Calculated properties

Crystal	Symmetry	Case	Theory	Remark	Result	lab value
Sn2HgO2Cl2	C2/m	-	rVV10	-	calculated band gap 1.61 eV	-
CaH$_6$RuSr	F-43m	-	DFT-PBEsol	-	mean electronic relative permittivity 4.656; long-wavelength refractive index (mean over directions) 2.158; birefringence (extraordinary less ordinary index) 0.000	-
As$_4$HgMgSi$_2$	I-4	-	WC	-	volume 24.0 Å³/atom	-
BrClIRh	C2	-	optB88-vdW	-	formation energy -0.76 eV/atom	-
Li$_2$O$_4$PTl	I-42m	uniaxially strained by -1.5% along [100]	PET-MAD-S 1.6 (machine-learned potential)	-	lowest optical phonon at the zone centre (negative if imaginary) 37.82 cm⁻¹	-
Al$_4$As$_7$In$_4$P	R3m	-	DFT-r2SCAN	-	volume 25.2 Å³/atom	-
hcp metallic lead	-	hcp (A3) input geometry	DFT-PBEsol	-	density of states within about 0.2 eV of the Fermi level 0.536 states/eV per atom; mean Fermi velocity 11.92 10⁵ m/s; shear modulus (Hill average) 13.49 GPa; Young's modulus (Hill average) 37.01 GPa; Poisson's ratio (Hill average) 0.372; longitudinal speed of sound in a polycrystal 2.392 km/s	Pb (Fm-3m): shear modulus = 5.59 GPa (cast), Young's modulus = 16 GPa, Poisson's ratio = 0.45 (approximate), longitudinal speed of sound = 1960 m/s (298 K, rolled)
AuTiZr	I4mm	-	DFT-PBEsol	-	formation energy -0.40 eV/atom	-
ZrPdSn	P63mc	-	DFT-PBEsol	-	longitudinal speed of sound in a polycrystal 4.777 km/s; transverse speed of sound in a polycrystal 2.572 km/s; elastic Debye temperature 316.8 K	-
Zn2GeSiSbP3	P1	-	DFT-HSE06	-	calculated smallest direct gap 1.558 eV	-
bromine chloride	Cmcm	biaxial ε$_∥$ = +0.5%, (100) plane	r²SCAN+D3(BJ)	doubtful: it relaxed to a cell whose proportions differ from the given one's by over 8%; without LO-TO splitting	highest zone-center phonon 278 cm-1	-
calcium orthogermanate	Fddd	-	rigid-ion Morse (force field)	-	volume 14.3 Å³/atom	Ca2GeO4 (Pnma): volume = 14.46 Å³/atom (295 K, diffraction)
AgCaLaMg	F-43m	-	DFT-HSE06	-	lowest optical phonon at the zone centre (negative if imaginary) 67.25 cm⁻¹	-
AgBiSr	I4$_1$md	-	DFT-r2SCAN	-	formation energy -0.63 eV/atom	-
Au$_3$NbTe$_4$	P-43m	-	PET-MAD-S 1.6 (machine-learned potential)	-	shear modulus (Hill average) 15.08 GPa; Young's modulus (Hill average) 39.45 GPa; elastic constant C11 62.90 GPa; elastic constant C12 19.96 GPa; elastic constant C44 11.86 GPa; Poisson's ratio (Hill average) 0.308	-
AuBaMg	P-6m2	-	BLYP	-	density of states within about 0.2 eV of the Fermi level 0.647 states/eV per atom; mean Fermi velocity 5.303 10⁵ m/s	-
AuCoP	F-43m	-	DFT-HSE06	-	calculated band gap 0.00 eV	-
SSb$_8$Te$_{11}$	Pm	-	rVV10	-	electron effective mass 0.22 m_e	-
CoHgMg$_2$Zn$_2$	C2/m	-	DFT-PBEsol	-	density of states within about 0.2 eV of the Fermi level 0.505 states/eV per atom; shear modulus (Hill average) 46.76 GPa; Young's modulus (Hill average) 120.1 GPa; Poisson's ratio (Hill average) 0.284; longitudinal speed of sound in a polycrystal 4.531 km/s; transverse speed of sound in a polycrystal 2.489 km/s	-
GeVZr	P4/nmm	-	vdW-DF2	-	volume 18.0 Å³/atom	-
Hg$_3$La$_2$Sr	P4/mmm	+1.5% shear, axes [100] and [001]	PET-MAD-S 1.6 (machine-learned potential)	without LO-TO splitting	highest zone-center phonon 115 cm-1	-
Hg$_2$SeTe$_5$Zn$_4$	P3m1	-	TASK	-	hole mass (harmonic mean over directions) 0.226 m_e	-
Br$_3$LiPb	P2$_1$/m	-	SevenNet-0 (machine-learned potential)	-	shear modulus (Hill average) 2.58 GPa; Young's modulus (Hill average) 6.47 GPa; highest zone-centre vibration of the computed cell 321.7 cm⁻¹; Poisson's ratio (Hill average) 0.256; longitudinal speed of sound in a polycrystal 1.374 km/s; transverse speed of sound in a polycrystal 0.787 km/s	-
AlIn$_2$N$_2$Sb	P3m1	-	TASK	doubtful	density of states within about 0.4 eV of the Fermi level 0.120 states/eV per atom	-